Calculated properties

tetragonal LaVO4 [I41/amd, tetragonal] by DFT-HSE06 -> unit cell dimension a 7.459 angstrom, length of lattice vector c 6.517 angstrom, theoretical density 4.650 g cm⁻³, nearest-neighbor distance averaged over all atoms 1.832 angstrom, average bond length from La to its 8 closest atoms 2.509 angstrom [experiment: a = 7.457, c = 6.548 Å (powder)]
Ca2Pd6Sb [C2/m, monoclinic], substitutional Au impurity at the Pd site (Au_Pd) (10-fold site), substituted fraction x = 1/24 by DFT-r2SCAN -> unit cell dimension a 9.912 angstrom, b 5.693 angstrom, length of lattice vector c 6.314 angstrom, average nearest-neighbor distance at the 10-coordinate dopant site 2.871 angstrom, ΔV_atom/V_atom 0.548 %
Ti2ZnSb3 [P-4m2, tetragonal], substitutional Au impurity at the Zn site (Au_Zn), substituted fraction x = 1/4 by DFT-r2SCAN -> unit cell dimension a 3.841 angstrom, length of lattice vector c 8.285 angstrom, average nearest-neighbor distance at the 8-coordinate dopant site 2.851 angstrom, ΔV_atom/V_atom 0.863 %
FePt4Ni3 [I4/mmm, tetragonal] by DFT-r2SCAN -> unit cell dimension a 3.840 angstrom, length of lattice vector c 14.44 angstrom, theoretical density 15.79 g cm⁻³, nearest-neighbor distance averaged over all atoms 2.625 angstrom, minimum interatomic distance 2.622 angstrom
ScInN2 [P-4m2, tetragonal], substitutional O impurity at the N site (O_N), substituted fraction x = 1/16 by DFT-r2SCAN -> unit cell dimension a 3.515 angstrom, length of lattice vector c 4.887 angstrom, average nearest-neighbor distance at the 4-coordinate dopant site 2.189 angstrom, ΔV_atom/V_atom 0.684 %
InGa5Al2N8 [P3m1] by DFT-r2SCAN -> unit cell dimension a 3.203 angstrom, length of lattice vector c 20.93 angstrom
Ni2In3 [P-3m1], Ti substituting for In (11-fold site), 1 in 18 by DFT-r2SCAN -> unit cell dimension a 4.374 angstrom, length of lattice vector c 5.276 angstrom, average nearest-neighbor distance at the 11-coordinate dopant site 2.813 angstrom, ΔV_atom/V_atom -0.618 %
Sn3Ge4Si5 [Pm, monoclinic] by DFT-r2SCAN -> unit cell dimension a 7.108 angstrom, b 4.102 angstrom, length of lattice vector c 10.05 angstrom
FeCo2PtNi4 [P4mm, tetragonal] by DFT-PBEsol -> unit cell dimension a 3.546 angstrom, length of lattice vector c 7.099 angstrom
Ta5NbN3 [R3, rhombohedral], substitutional Ti impurity at the Ta site (Ti_Ta) (site 3 of 3), substituted fraction x = 1/20 by DFT-r2SCAN -> unit cell dimension a 5.329 angstrom, length of lattice vector c 14.66 angstrom, average nearest-neighbor distance at the 3-coordinate dopant site 2.119 angstrom, ΔV_atom/V_atom -0.318 %
L10 NiFe [P4/mmm], Ge substituting for Ni, 12.5% Ge by DFT-r2SCAN -> unit cell dimension a 2.502 angstrom, length of lattice vector c 3.631 angstrom, average nearest-neighbor distance at the 12-coordinate dopant site 2.552 angstrom, ΔV_atom/V_atom 1.830 %
InGa4AlSb6 [P2, monoclinic], substitutional Sn impurity at the Sb site (Sn_Sb) (next to 1 Al, 2 Ga and 1 In), substituted fraction x = 1/24 by DFT-r2SCAN -> unit cell dimension a 6.198 angstrom, b 6.202 angstrom, length of lattice vector c 9.838 angstrom, average nearest-neighbor distance at the 4-coordinate dopant site 2.660 angstrom, ΔV_atom/V_atom -0.014 %
Pd5Ag2 [C2/c, monoclinic] by DFT-r2SCAN -> unit cell dimension a 12.43 angstrom, b 4.870 angstrom, length of lattice vector c 7.216 angstrom, β (conventional cell) 92.38 degrees
Ga2Al5P5As2 [Cm, monoclinic], substitutional Cd impurity at the Ga site (Cd_Ga) (next to 3 As and 1 P), doped with 16.7% cadmium by DFT-r2SCAN -> unit cell dimension a 17.22 angstrom, b 3.881 angstrom, length of lattice vector c 9.642 angstrom, average nearest-neighbor distance at the 4-coordinate dopant site 2.574 angstrom, ΔV_atom/V_atom 0.878 %
ScAgSe2 [P-3m1, trigonal] by DFT-HSE06 -> unit cell dimension a 3.895 angstrom, length of lattice vector c 6.674 angstrom, theoretical density 5.885 g cm⁻³, nearest-neighbor distance averaged over all atoms 2.761 angstrom, minimum interatomic distance 2.720 angstrom [experiment: ScAgSe2 (orthorhombic, AgErSe2 type, P212121): density 5.33 g/cm³ (X-ray density)]
WPt3 [P63/mmc, hexagonal] by DFT-r2SCAN -> unit cell dimension a 5.526 angstrom, length of lattice vector c 4.621 angstrom, theoretical density 20.90 g cm⁻³, nearest-neighbor distance averaged over all atoms 2.700 angstrom, minimum interatomic distance 2.679 angstrom